orthorhombic Cu2 Mg1 S4 Si1 [Pmn2$_{1}$], gallium substitutional on magnesium, 1 of 4 replaced
functional: GGA-PBEsol
theoretical width of the largest electronic gap close to E$_{F}$: 0.748 eV
theoretical E$_{gap}$ (HOMO-LUMO): 0.000 eV
expt.: undoped Cu2 Mg1 S4 Si1 (Pmn21): band gap 3.2 eV (powder, UV/Vis/NIR diffuse reflectance)

Cl1 O1 Sc1, 2D sheet
functional: HSE
theoretical width of the largest electronic gap close to E$_{F}$: 5.998 eV
theoretical E$_{gap}$ (HOMO-LUMO): 5.998 eV

tetragonal SrTiO$_{3}$, barium substitutional on strontium, 1 of 8 replaced
functional: DD-r2SCANH
theoretical width of the largest electronic gap close to E$_{F}$: 3.802 eV
theoretical E$_{gap}$ (HOMO-LUMO): 3.802 eV
expt.: undoped SrTiO3 (perovskite, I4/mcm): band gap 3.22 eV (single crystal, 8 K, photoluminescence)

beta-As$_{2}$Te$_{3}$, silver substitutional on arsenic, 1 of 14 replaced
functional: r2SCAN+D3(BJ)
theoretical width of the largest electronic gap close to E$_{F}$: 0.470 eV
theoretical E$_{gap}$ (HOMO-LUMO): 0.000 eV
expt.: undoped As2Te3 (amorphous): optical gap 0.83 eV (298 K, from (αħω)^1/2 extrapolation)

Ga3AlP3As [Pmm2], neutral As-on-P antisite (site 4 of 6), 32-atom cell
functional: HSE
theoretical width of the largest electronic gap close to E$_{F}$: 2.088 eV
theoretical E$_{gap}$ (HOMO-LUMO): 2.088 eV

rhombohedral Ca3 Co2 O6 [R$\bar{3}$c], iridium substitutional on cobalt (site 1 of 2), 1 of 8 replaced
functional: HISS
remark: doubtful
theoretical width of the largest electronic gap close to E$_{F}$: 2.084 eV
expt.: Ca3 Co2 O6 (R-3c): band gap 1.55 eV (film, 100 nm, optical absorption)

triclinic K2 N2 O5 [P1], selenium substitutional on oxygen (site 2 of 5), 1 of 20 replaced
functional: optB86b-vdW
theoretical width of the largest electronic gap close to E$_{F}$: 1.618 eV
theoretical E$_{gap}$ (HOMO-LUMO): 1.618 eV

Mg4STe3 [Pmm2]
functional: HISS
theoretical width of the largest electronic gap close to E$_{F}$: 2.962 eV
theoretical E$_{gap}$ (HOMO-LUMO): 2.962 eV